Within MACE-MPA-0 (machine-learned potential), SiGe7 (Pmm2) is found to have an E_form of 0.00 eV/atom.
CdZnSn2O6 (R3, No. 146) was studied in DFT-PBEsol, where its electron effective mass m* equals 0.18 m_e.
Within DFT-PBEsol, bilayer iridate Sr3Ir2O7 (I4/mmm, No. 139) is found to have a mean atomic volume of 13.1 Å³ per atom.
Within DFT-PBEsol, NaNbO3 (sodium niobate) (R3m, No. 160) (remark: doubtful) is found to have a hole conductivity effective mass (directional harmonic mean) of 1.619 m_e.
Within vdW-DF-cx, Mg2PCl (R3m, No. 160) (remark: without LO-TO splitting) is found to have a maximum zone-center phonon frequency (no LO-TO splitting) of 388 cm-1.
HgZnSSe (P3m1, No. 156) was studied in DFT-PBEsol, where its bulk modulus K equals 62 GPa.
Within PBE+D3(BJ), Hf2SeTe3 (P3m1, No. 156) (under 6 GPa pressure) is found to have a DOS within ~0.2 eV of EF of 0.401 states/eV per atom.
Within HSE03, ScPb2TaO6 (Amm2, No. 38) (biaxial ε∥ = +1%, (001) plane) is found to have a calculated minimum direct energy gap of 3.762 eV.
Within hybrid DFT (HSE06), WMoS4 (P-6m2, No. 187) is found to have a calculated band gap of 1.36 eV. In the lab, WMoS4 (alloy, P63/mmc) shows a band gap of 1.4 eV (photoluminescence at ambient conditions).
TiCrCo2Sb2 (R3m, No. 160) (uniaxial strain ε = +0.5% along [11-20]) was studied in DFT-PBEsol, where its c equals 19.96 angstrom, its density equals 7.909 g/cm3, its mean nearest-neighbour distance equals 2.474 angstrom, its d_min(Cr–first shell) equals 2.473 angstrom, its longest Cr bond length in the first coordination shell equals 2.531 angstrom and its average lateral strain equals -0.150 %.
W3MoSe4Te4 (Pmm2, No. 25) (uniaxial strain ε = +1% along [001]) was studied in PET-MAD-S 1.6+D3(BJ) (machine-learned potential), where its mean atomic volume equals 23.5 Å³ per atom.
Within SevenNet-l3i5 (machine-learned potential), titanium dioxide-II (Pbcn, No. 60) is found to have a mean atomic volume of 10.5 Å³ per atom. As measured, TiO2 (P42/mnm) has a volume of 10.41 Å³/atom (diffraction).
Within PW91, ZrTi2MoN4 (R3m, No. 160) (applied [0001]–[1-100] shear of +3.38%) is found to have a DOS within ~0.2 eV of EF of 0.465 states/eV per atom.
Within DFT (LDA), MgFeO3 (R-3, No. 148) is found to have a DOS within ~0.2 eV of EF of 0.552 states/eV per atom, a DOS spin polarization near EF of -99.99 % and a largest on-site spin moment of 1.657 Bohr magnetons.
NbW2CN2 (P-6m2) (-0.8% biaxial strain in the (0001) plane) was studied in PET-OMAD-S (machine-learned potential), where its E(ε) − E(0) equals 2.764 meV/atom and its average of the two in-plane principal stresses (tension taken as positive) equals -5.409 GPa.
Within DFT (r2SCAN), NiPt5GeSi5 (Pm, No. 6) is found to have an E_form of -0.52 eV/atom.